Calculated properties

Within PBE, tetragonal ordered Hf0.5Zr0.5O2 [No. 115] (remark: without LO-TO splitting) is found to have a highest optical phonon frequency at Γ of 637 1/cm.

Within PBEsol, cubic La2O3 [Ia-3] (+2.4% biaxial strain in the (111) plane, other dimensions held) is found to have a min. optical phonon freq. at Γ (imag. as negative) of 78.84 1/cm, a mean electronic dielectric constant ε∞ of 4.286, a n∞ (orientational average) of 2.070 and a linear birefringence (e-ray index minus o-ray index) of 0.010. In the lab, unstrained La2O3 (P-3m1) shows an electronic permittivity of 4 (refractive index squared) and a refractive index of 1.89 (at 2000 nm).

tetragonal Ta2CN [No. 123] was studied in PET-OMAD-S (machine-learned potential), where its min. optical phonon freq. at Γ (imag. as negative) equals -90.07 1/cm.

Within PBEsol, hexagonal WZrS4 [No. 187] (remark: doubtful) is found to have a DOS near EF (about ±0.2 eV) of 0.186 states/eV per atom.

Within PBE, PbGe [I-4m2] (on the lattice of PbSi) is found to have an average band velocity magnitude at EF of 11.84 10⁵ m/s.

Within r2SCAN+D4, MgZn2O3 [Cm] (Cm order with 39% unlike pairs) (remark: doubtful: it includes the strain energy of another functional's geometry) is found to have a heat of formation of -2.12 eV per atom.

Within rigid-ion Morse (force field), SnSiO4 [Cmmm] (+1% uniaxial strain along [100]) is found to have a total energy per atom referenced to zero strain of 0.962 meV/atom and a uniaxial normal stress (compression negative) of 3.039 GPa.

CaCu5-type Ni5La [No. 191] was studied in PET-OMat-S (machine-learned potential), where its mean atomic volume equals 14.2 Å3/atom. Experimentally, it has a volume of 14.46 Å³/atom (diffraction).

Within PBE, orthorhombic Hf3CaBa2O9 [No. 38] (uniaxial strain ε = +2.4% along [100]) is found to have an electron effective mass of 0.54 mₑ.

rhombohedral GaBP2 [No. 160] was studied in WC, where its harmonic average of the effective mass of holes over crystal directions equals 0.258 mₑ.

WMo2Si6 [C222] (-2% uniaxial strain along [100]) was studied in HSE06 (remark: doubtful: the step to a band edge, which was taken from another method's bands, may not hold here), where its theoretical min. direct gap equals 1.165 eV.

Within PBEsol, FeB-type NiY ((100) biaxial strain, ε = +2.25%) is found to have a DOS near EF (about ±0.2 eV) of 0.758 states/eV per atom, a total energy per atom referenced to zero strain of 6.481 meV/atom and a mean in-plane stress σ∥ (positive = tensile) of 2.332 GPa.